YGaO3 (R-3c, rhombohedral) by GGA-PBE → mean atomic volume 11.4 A^3/atom
face-centered cubic cadmium metal by PW91 → mean atomic volume 22.6 A^3/atom; vs experimental value: Cd (P63/mmc): volume = 21.59 Å³/atom (diffraction)
CrWN2 (P-6m2, hexagonal) by GGA-PBEsol → mean atomic volume 9.1 A^3/atom
FePd2PtNi4 (P4mm, tetragonal), +1.5% uniaxial strain along [001] by r²SCAN → mean atomic volume 12.6 A^3/atom
HgGaAlTe4 (I-4, tetragonal) by PET-OMAD-S (machine-learned potential) → mean atomic volume 31.5 A^3/atom
trigonal selenium, at 2 GPa by PBE+D3(BJ) → mean atomic volume 22.9 A^3/atom; vs experimental value: Se (P3121) at ambient pressure: volume = 26.10 Å³/atom (diffraction)
ordered Ge0.125Si0.875 (R3m, rhombohedral) by PET-OMat-S (machine-learned potential) → mean atomic volume 20.8 A^3/atom
RhCu2Al6 (C2/m), at 15 GPa by r²SCAN → mean atomic volume 14.6 A^3/atom
InGaAl2O6 (Cm), -0.5% uniaxial strain along [100] by MACE-MPA-0 (machine-learned potential) → mean atomic volume 11.5 A^3/atom
HfS (P63mc) by revPBE → mean atomic volume 21.3 A^3/atom
ordered Si1.25Ge1.75P4 (P1, triclinic) by PET-OMAD-S (machine-learned potential) → mean atomic volume 20.0 A^3/atom
Bi (Fm-3m) by SevenNet-l3i5 (machine-learned potential) → mean atomic volume 31.6 A^3/atom; vs experimental value: Bi (R-3m): volume = 35.38 Å³/atom (diffraction)